Sc3AlO6 in R3 | PBE (remark: doubtful) | electron effective mass 2.63 mₑ
ZrTiO4 in P-4m2, at 10 GPa | PBE (remark: doubtful) | electron effective mass 0.98 mₑ
magnesium monoxide, +3% uniaxial strain along [111] | PBE | electron effective mass 0.33 mₑ
ordered Cd₀.₂₅Zn₀.₇₅S₀.₂₅Se₀.₇₅ in R3m | PBEsol | electron effective mass 0.10 mₑ
ordered InP₀.₄As₀.₆ in Imm2 | r²SCAN | electron effective mass 0.03 mₑ
La3ScAl2O9 in P4/mmm | PBE | electron effective mass 0.63 mₑ
Na2Bi2S3Te in Cm | PBE | electron effective mass 0.22 mₑ
anatase-type tin(IV) oxide in I4₁/amd, +2.4% biaxial strain in the (001) plane, other dimensions held | r²SCAN | electron effective mass 0.24 mₑ [observed: unstrained SnO2 (P42/mnm): electron mass 0.3 m_e (density-of-states)]
ZrSi4C5 in R3m | PBE | electron effective mass 0.34 mₑ
Bi1 Br6 Cs2 Na1 in Fm3̄m | PBEsol | electron effective mass 0.41 mₑ
ordered PbHf₀.₅Zr₀.₅O₃ in I4mm, +2% biaxial strain in the (110) plane | r²SCAN | electron effective mass 0.34 mₑ
manganite (HMnO₂), +0.75% shear strain between [100] and [010] | PBEsol | electron effective mass 1.52 mₑ
O3 Sc1 Y1 in P6₃/mmc, at 9 GPa | PBEsol (remark: doubtful) | electron effective mass 0.68 mₑ
ordered In₀.₂₅Al₀.₇₅P₀.₅As₀.₅ in P3m1 | PBEsol | electron effective mass 0.33 mₑ
ordered PtSe₀.₂₅S₁.₇₅, isolated sheet, +1% biaxial strain in its plane | PBE | electron effective mass 0.66 mₑ
InScZnO4 in R3m, -0.8% biaxial strain in the (11-20) plane | PBEsol | electron effective mass 0.26 mₑ
ordered Ba₀.₅Sr₀.₅ZrO₃ in Imm2 | PBEsol | electron effective mass 0.65 mₑ
tungsten(IV) selenide, isolated sheet | PBEsol (remark: doubtful) | electron effective mass 0.58 mₑ
C2 Si1 Ti1 in P6₃mc | r²SCAN | electron effective mass 0.41 mₑ
bromargyrite (silver monobromide), -0.5% biaxial strain in the (111) plane | GFN1-xTB (tight binding) | electron effective mass 0.60 mₑ [observed: unstrained AgBr (Fm-3m): electron mass 0.215 m_e]
ordered GeS₀.₅Se₀.₅ in P2₁/m, -1.6% uniaxial strain along [100] | PW91 | electron effective mass 0.24 mₑ
ordered Sn₀.₂₅Ge₀.₂₅Si₀.₅O₂ in Imm2, +1.5% uniaxial strain along [010] | r²SCAN | electron effective mass 0.32 mₑ
LiLaTi2O6 in I-42m, at 9 GPa | mBJ | electron effective mass 0.99 mₑ
Li3 O12 Ta1 Te4 in P1, -2.25% biaxial strain in the (001) plane, other dimensions held | PBE | electron effective mass 1.34 mₑ